Simulation summary

According to hybrid DFT (HSE06), orthorhombic MgHgTe$_2$ (space group #31) has a computed smallest direct gap of 1.318 eV. At the DFT (r2SCAN) level, hexagonal NaInO$_2$ (space group #194) shows a computed smallest direct gap of 2.590 eV. Experimentally, NaInO2 (R-3m) has an optical gap of 3.85 eV (from a Tauc plot, at an unstated temperature, by diffuse reflectance, on a powder). At the rSCAN level, monoclinic CsInCl$_2$ (space group #15) (at the lattice parameters of CsInBr$_2$) shows a computed smallest direct gap of 3.041 eV. According to GW (G0W0@r²SCAN), rhombohedral NaScS$_2$ (space group #166) has a computed smallest direct gap of 4.454 eV. According to DFT (LDA), rhombohedral Sn$_2$Cd$_2$ZnTe$_5$ (space group #160) has a computed smallest direct gap of 0.949 eV. At the PBE0 level, alpha-V$_2$O$_5$ (space group #59) (biaxial ε$_∥$ = -1%, (001) plane) shows a computed smallest direct gap of 4.591 eV. In the lab, unstrained V2O5 (Pmmn) shows a smallest direct gap of 2.3 eV (powder, diffuse reflectance). At the MN15 level, Ba3STe2 (space group I4/mmm) shows a computed smallest direct gap of 3.382 eV. At the SOGGA11-X level, LiSi2P3 (space group Imm2) shows a computed smallest direct gap of 2.625 eV.